First-principles data

compound, symmetry, case, observed, theory, remark, result
LiRuF₆, P312, "+3% equibiaxial strain in (112̄0), other strain components zero", -, DFT (r2SCAN), -, minimum optical phonon frequency ω_min at the Γ point (imaginary modes negative) 113.2 cm^-1
AlB4N4P, R3m, +2.4% shear strain between [11-20] and [1-100], -, HISS, doubtful, computed band gap Eg 0.74 eV
BaPO₃, Fm3̄m, -, -, DFT (PBEsol), -, computed band gap Eg 1.05 eV
NaYSeTe, I2₁2₁2₁, -, -, DFT (r2SCAN), -, cell parameter a 7.504 Å; lattice constant b 7.560 Å; unit cell dimension c 9.537 Å; density ρ 3.910 g/cm³; average nearest-neighbor distance 2.829 Å; shortest bond length from Te to its first coordination sphere 2.966 Å
tantalum monophosphide, I4₁md, -0.8% equibiaxial strain in (001), -, DFT (PBEsol), -, mean atomic volume 15.4 Å3/atom
2H-WSe2, P63/mmc, -0.5% uniaxial strain along [11-20], unstrained WSe2 (P63/mmc): volume 20.15 Å³/atom (diffraction), r2SCAN+D3(BJ), -, mean atomic volume 20.5 Å3/atom
Pb3Sn3Se2S4, P1, -, -, r2SCAN+rVV10, -, average distance between S and its 3 nearest neighbours 2.764 Å
LiMgSb, P6₃mc, -, -, PET-OMat-S+D3(BJ) (machine-learned potential), -, ΔHf -0.48 eV atom⁻¹
Cd3SSeTe, Imm2, -, -, Stillinger-Weber (force field), -, G_VRH 27.72 GPa; VRH Young's modulus 70.26 GPa; Hill-averaged Poisson ratio 0.267; polycrystalline longitudinal elastic wave velocity vl 3.961 km s⁻¹; shear sound speed (polycrystalline) 2.232 km s⁻¹; θD from the mean sound velocity 241.6 K
ordered Hg₀.₅Zn₀.₅S₀.₅Se₀.₅, R3m, -1% equibiaxial strain in (0001), -, DFT-LDA, -, mean atomic volume 22.9 Å3/atom
VPdGeSi, Pmn2₁, same cell size and shape as HfPdGeSi, -, DFT (PBEsol), -, computed band gap Eg 0.00 eV
TaMoRu₃Rh₃, P6̄m2, -, -, OFR2, -, ΔHf -0.28 eV atom⁻¹
Li₂AgBiBr₆, R3, +3% equibiaxial strain in (0001), -, DFT-LDA, -, E_strain 5.828 meV atom⁻¹; direction-averaged in-plane stress σip (positive for tension) 1.202 GPa
WMoPt2, Cmmm, -, -, DFT-LDA, -, density of states within about 0.2 eV of the Fermi energy 0.786 states/eV per atom; Fermi-surface average of vF 3.973 10⁵ m/s
NaFeO₆Br, P312, -, -, DFT (PBEsol), -, K0 65 GPa
MgCuO₂, Cmme, "uniaxial strain ∥ [010]: +3%, transverse dimensions constant", -, hybrid DFT (HSE06), -, computed band gap Eg 0.00 eV
cubic perovskite BaNbO₃, -, -, -, hybrid DFT (HSE06), -, density of states within about 0.4 eV of the Fermi energy 0.217 states/eV per atom
TaAuZn2, Fm-3m, -, -, hybrid DFT (HSE06), -, minimum optical phonon frequency ω_min at the Γ point (imaginary modes negative) 96.50 cm^-1
Ag₂Cu₃, R3̄m, -, -, LDA (VWN), -, density of states within about 0.2 eV of the Fermi energy 0.279 states/eV per atom
Nb₂CN, Pmmn, -, -, WC, doubtful: it includes the strain energy of another functional's geometry, ΔHf -1.05 eV atom⁻¹
TiTa₃C₂, P3m1, -, -, WC, -, density of states within about 0.2 eV of the Fermi energy 0.598 states/eV per atom
Al₂InP₃, P6₃22, -2.4% equibiaxial strain in (101̄0), -, DFT (r2SCAN), -, density of states within about 0.4 eV of the Fermi energy 0.243 states/eV per atom; E_strain 11.51 meV atom⁻¹; direction-averaged in-plane stress σip (positive for tension) -4.549 GPa
Ca2Al3, Immm, -, -, DFT (r2SCAN), -, density of states within about 0.2 eV of the Fermi energy 0.543 states/eV per atom; Drude plasma energy ħω_p averaged over directions 4.915 eV; (ρλ)_avg over directions 14.89 10⁻¹⁶ Ω m²
Ga₄AlAsBi₄, R3m, -, -, SOGGA, doubtful: it includes the strain energy of another functional's geometry, ΔHf 0.08 eV atom⁻¹
CaBeF4, I41/a, -, -, DFT (PBEsol), -, mean atomic volume 10.8 Å3/atom
BaAl₂PbO₆, R3̄, -, -, HISS, -, computed direct band gap 5.499 eV; directional harmonic mean hole mass ⟨1/mh*⟩⁻¹ 1.495 m0; G_VRH 54.00 GPa; VRH Young's modulus 140.2 GPa; second-order elastic constant C11 268.1 GPa; second-order elastic constant C12 93.12 GPa
CuTaAl₆, P4/mmm, -, -, EAM (force field), -, minimum optical phonon frequency ω_min at the Γ point (imaginary modes negative) 89.71 cm^-1
ScZrN₂, P4/mmm, -0.5% uniaxial strain parallel to [110], -, DFT (PBEsol), -, minimum optical phonon frequency ω_min at the Γ point (imaginary modes negative) 245.8 cm^-1
B3N2As, P3m1, at 2 GPa, -, rev-vdW-DF2, -, density of states within about 0.2 eV of the Fermi energy 0.082 states/eV per atom
WNb₅C₆, P6̄m2, -, -, SevenNet-l3i5 (machine-learned potential), -, mean atomic volume 11.6 Å3/atom
CdPb₂S₃, Immm, -, -, DFT (r2SCAN), -, directional harmonic mean hole mass ⟨1/mh*⟩⁻¹ 0.297 m0
ordered Ga₀.₆₂₅Al₀.₃₇₅Sb₀.₂₅As₀.₇₅, Amm2, -, -, PET-OMAD-S (machine-learned potential), -, mean atomic volume 24.2 Å3/atom